When Ti5Sb3Se in P63/mcm is calculated with GGA-PBEsol, the ΔH_f is -0.68 eV atom⁻¹.

When manganese(II) chromate in Imma is calculated with r2SCAN+U, the ΔH_f is -1.79 eV atom⁻¹.

We ran r²SCAN on gadolinium platinum germanide (Gd2PtGe) in Amm2 and found that its ρ is 10.38 g/cm3, its energy relative to competing phases is 7 meV atom⁻¹, its cohesive energy of the solid is 5.50 eV atom⁻¹ and its density of states at the Fermi energy is 0.35 per eV per atom.

When barium chromium iron arsenide (BaCrFeAs2) in I-4m2 is calculated with GGA-PBE, the max. atomic moment is 2.53 μB, the J_s is 0.00 T, the absolute value of the spin polarization at E_F is 100 % and the E(lowest non-FM order) − E(FM) is -46 meV per magnetic atom.

When chromium oxide (Cr3O8) in Pnnm is calculated with r2SCAN+U, the ρ is 3.08 g/cm3 and the energy relative to competing phases is 54 meV atom⁻¹.

We ran r²SCAN on BaCdO2 in P63/mmc and found that its ρ is 5.12 g/cm3, its energy relative to competing phases is 219 meV atom⁻¹ and its cohesive energy of the solid is 4.03 eV atom⁻¹.

When GeLuSe3 in R-3 is calculated with HSE06, the theoretical E_g^dir is 2.17 eV.

We ran r2SCAN+rVV10 on KCoBr3 in R-3c and found that its max. atomic moment is 2.51 μB, its J_s is 0.00 T and its E(lowest non-FM order) − E(FM) is -121 meV per magnetic atom.

When MnIn2VI6 in P21/c is calculated with r2SCAN+U+rVV10, the ρ is 5.31 g/cm3.

We ran r2SCAN+rVV10 on molybdenum dioxydibromide in Cc and found that its total magnetic moment per atom is 0.00 μB/atom.

We ran HSE06 on AgLaOS in P4/nmm and found that its theoretical band gap E_g is 2.36 eV.

We ran rev-vdW-DF2 on LuYO2I2 in P4mm and found that its ΔH_f is -2.80 eV atom⁻¹.

We ran r²SCAN on niobium vanadium oxide (NbVO2) in R-3m (spin polarisation off) and found that its ΔH_f is -2.18 eV atom⁻¹.

When chromium orthoniobate in Imma is calculated with HSE06, the volume per atom is 10.6 Å³ per atom.

When rubidium sodium gadolinium chloride (Rb2NaGdCl6) in P21/c is calculated with r2SCAN+rVV10 (remark: the crystal is unstable), the hydrolysis energy (forming HCl) is 0.20 eV per H₂O.

When lithium nickel iron fluoride (Li2NiFe3F12) in Cmm2 is calculated with r2SCAN+U, the ρ is 3.91 g/cm3 and the energy relative to competing phases is 0 meV atom⁻¹.

When thorium rhodium arsenide (ThRhAs) in F-43m is calculated with r²SCAN, the volume per atom is 22.8 Å³ per atom.

We ran r²SCAN on sodium ytterbium sulfide (NaYbS2) in R-3m and found that its volume per atom is 22.0 Å³ per atom. Measurements on NaYbS2 (R-3m) find a volume of 22.07 Å³/atom (diffraction).

When LaCrSb3 in Pbcm is calculated with GGA-PBE, the total magnetic moment per atom is 0.00 μB/atom. As measured, it has a saturation moment per atom of 0.32 μB (orthorhombic Pbcm, single crystal, 2 K, magnetometry).

When cesium zinc palladium fluoride (CsZnPdF5) in Imma is calculated with r2SCAN+rVV10, the G is 15 GPa and the Young's modulus is 40 GPa.

We ran r²SCAN on ε-hafnium(II) hydride in I4/mmm and found that its bulk elastic modulus is 154 GPa.

We ran GGA-PBE on disodium acetylide in I41/acd and found that its volume per atom is 18.1 Å³ per atom. Experiment gives it a volume of 18.01 Å³/atom (diffraction).

We ran r²SCAN on HfCuSiSb in P4/nmm and found that its ΔH_f is -0.34 eV atom⁻¹.

We ran r²SCAN on KNaBe2P2 in P21/m and found that its volume per atom is 21.5 Å³ per atom.

We ran r²SCAN on molybdenum dihydride in P63mc and found that its total magnetic moment per atom is 0.00 μB/atom.

When TlAuSe2 in P4/mbm is calculated with r²SCAN, the ρ is 8.36 g/cm3, the energy relative to competing phases is -20 meV atom⁻¹ and the cohesive energy of the solid is 2.92 eV atom⁻¹.

When magnesium zirconium sulfide (MgZrS2) in P63/mmc is calculated with r²SCAN, the ΔH_f is -1.66 eV atom⁻¹.

When palladium platinum iodide (PdPtI8) in I41 is calculated with r2SCAN+rVV10, the volume per atom is 35.5 Å³ per atom.

When GdAlO3 in Pm-3m is calculated with r²SCAN, the max. atomic moment is 6.94 μB, the J_s is 0.00 T and the E(lowest non-FM order) − E(FM) is -1 meV per magnetic atom. Experiment gives GdAlO3 (Pnma) an ordered moment of 6.1 μB (for Gd, below 0.83 of the Néel temperature, neutron diffraction).

We ran r²SCAN on N3SiTh in P21/c and found that its ΔH_f is -1.30 eV atom⁻¹.

When F6Ge2Mn in C2/c is calculated with r2SCAN+U, the volume per atom is 20.7 Å³ per atom.

We ran HSEsol on CsF2IO2 in Pca21 and found that its ΔH_f is -1.48 eV atom⁻¹.